PET-OMat-S (machine-learned potential) gives FeMo2Ni2 (space group C2/m) (remark: not the ground state) a volume of 13 Å^3/atom.
DFT-PBEsol predicts that InNi2Nb (space group P4/mmm) has a volume of 15 Å^3/atom.
DFT-r2SCAN predicts that GeBi2Te4 (space group I-4m2) has a volume of 34 Å^3/atom. In the lab, GeBi2Te4 (R-3m) shows a volume of 29.61 Å³/atom (diffraction).
rev-vdW-DF2 gives GeSb2SeTe3 (space group R3m) a volume of 30 Å^3/atom.
GFN1-xTB (tight binding) predicts that ordered Mo0.75W0.25Se3 (space group P4) has a volume of 27 Å^3/atom.
DFT (LDA) gives ordered GaTe0.5Se0.5 (space group P63mc) a volume of 26 Å^3/atom.
PET-OMat-S (machine-learned potential) gives Fe3Mn (space group Pm-3m) a volume of 11 Å^3/atom.
PET-OMAD-S (machine-learned potential) gives LiC (space group Immm) a volume of 11 Å^3/atom. Measurements on LiC (Immm) find a volume of 11.99 Å³/atom (diffraction).
DFT-PBEsol gives VNbO4 (space group Imm2) a volume of 18 Å^3/atom.
DFT-PBEsol predicts that ordered Mg0.75Zn0.25O (space group C2/m) has a volume of 9 Å^3/atom.
PET-OMat-S (machine-learned potential) predicts that Al3GaSb4 (space group P-43m) has a volume of 30 Å^3/atom.
DFT-PBEsol predicts that Al2PtTa (space group Pmc21) has a volume of 16 Å^3/atom.
DFT-PBE predicts that AlInYN3 (space group Imm2) has a volume of 12 Å^3/atom.
PET-OMat-S (machine-learned potential) predicts that Sn2CoMnO6 (space group R3) (remark: not the ground state) has a volume of 12 Å^3/atom.
PET-OMat-S (machine-learned potential) gives CrMo2 (space group I4/mmm) a volume of 14 Å^3/atom.
DFT-PBEsol predicts that AlCu2Ag2 (space group R3m) has a volume of 14 Å^3/atom.
MACE-MPA-0 (machine-learned potential) gives CoMoB (space group P-62m) a volume of 10 Å^3/atom. Measurements on CoMoB (Pnma) find a volume of 10.39 Å³/atom (diffraction).
PET-OMat-S (machine-learned potential) gives GaAl2AsSb2 (space group P3m1) a volume of 28 Å^3/atom.
PET-MAD-S 1.6 (machine-learned potential) predicts that half-Heusler SnAuSc (space group F-43m) has a volume of 22 Å^3/atom. As measured, it has a volume of 22.04 Å³/atom (diffraction).
DFT-PBEsol gives GaAl2Li3O6 (space group C2/m) a volume of 8 Å^3/atom.
PET-MAD-S 1.6 (machine-learned potential) gives Al4Cd2Se7S (space group R3m) a volume of 22 Å^3/atom.
DFT (LDA) predicts that corundum-type In2O3 (space group R-3c) has a volume of 13 Å^3/atom. Measurements on In2O3 (R-3c) find a volume of 12.61 Å³/atom (diffraction).
DFT-PBE gives Hg4Zn4SeS3Te4 (space group Pm) a volume of 29 Å^3/atom.
r²SCAN+D3(BJ) gives rock-salt LaSe a volume of 28 Å^3/atom. In experiments on it, the volume is 27.82 Å³/atom (diffraction).
DFT-PBE predicts that AgAu (space group R-3m) has a volume of 18 Å^3/atom.
DFT-PBEsol gives MoSiC2 (space group P63mc) a volume of 11 Å^3/atom.
DFT-r2SCAN predicts that AlGa4PAs4 (space group Imm2) has a volume of 22 Å^3/atom.
PBE+D3(BJ) predicts that HfTeS2 (space group P21/m) has a volume of 22 Å^3/atom.
DFT-PBEsol predicts that LaCsSi4 (space group C2221) has a volume of 24 Å^3/atom.
PET-OMat-S (machine-learned potential) predicts that Al4CuCo (space group I422) has a volume of 14 Å^3/atom.
DFT-r2SCAN gives Ni8SnGeSi6 (space group Amm2) a volume of 12 Å^3/atom.
DFT-PBE predicts that SnMgN2 (space group R3m) has a volume of 14 Å^3/atom.